{"formula": "Ba1 S6 Sr1 Zr2", "sg": "P-6m2, no. 187", "xc": "DFT-PBE", "calculated density [g/cm3]": 3.938, "mean distance to the closest neighbouring atom [angstrom]": 2.732, "lattice constant a [angstrom]": 6.840, "unit-cell edge length c [angstrom]": 6.240, "mean Zr-site bond distance (CN = 6) [angstrom]": 2.560}
{"formula": "STO (SrTiO3)", "sg": "Pm-3m, no. 221", "case": "fixed SrHfO3 cell", "xc": "DFT-r2SCAN", "theoretical minimum vertical band gap [eV]": 2.367, "experiment": "unstrained SrTiO3 (perovskite, Pm-3m): smallest direct gap 3.75 eV (ellipsometry)"}
{"formula": "Ga6PN5", "sg": "P31m", "xc": "DFT-PBEsol", "hole effective mass (harmonic mean over directions) [m0]": 0.395, "Hill shear modulus [GPa]": 90.77, "VRH Young's modulus [GPa]": 229.2, "single-crystal elastic constant C11 [GPa]": 290.7, "single-crystal elastic constant C12 [GPa]": 107.3}
{"formula": "Co1 O2 Zn1", "sg": "P3m1, no. 156", "case": "biaxially strained by +0.75% in the (0001) plane", "xc": "rigid-ion Morse (force field)", "remark": "not the ground state", "atomic volume [Å³ per atom]": 11.8}
{"formula": "Cd1 Mg1 O4 Zn2", "sg": "P3m1, no. 156", "case": "pressurized to 8 GPa", "xc": "DFT (LDA)", "lattice constant a [angstrom]": 3.207, "unit-cell edge length c [angstrom]": 10.60, "calculated density [g/cm3]": 5.828, "mean distance to the closest neighbouring atom [angstrom]": 1.937, "d_min(O–first shell) [angstrom]": 1.899, "distance from O to its farthest first-shell neighbor [angstrom]": 2.140}
{"formula": "Sn3GeO8", "sg": "C2/m", "xc": "DFT-PBEsol", "electron effective mass m* [m0]": 0.18}
{"formula": "Hf1 O5 W1", "sg": "Pmn21, no. 31", "xc": "DFT-HSE06", "theoretical band-gap energy [eV]": 2.14}
{"formula": "Cd1 Hg1 S1 Te1", "sg": "P-4m2, no. 115", "xc": "DFT-r2SCAN", "single-crystal elastic constant C33 [GPa]": 57.71, "single-crystal elastic constant C44 [GPa]": 11.94, "Hill-averaged Poisson ratio": 0.386, "polycrystalline P-wave velocity [km/s]": 3.146, "S-wave velocity of the polycrystalline material [km/s]": 1.358, "Debye characteristic temperature from elastic data [K]": 146.5}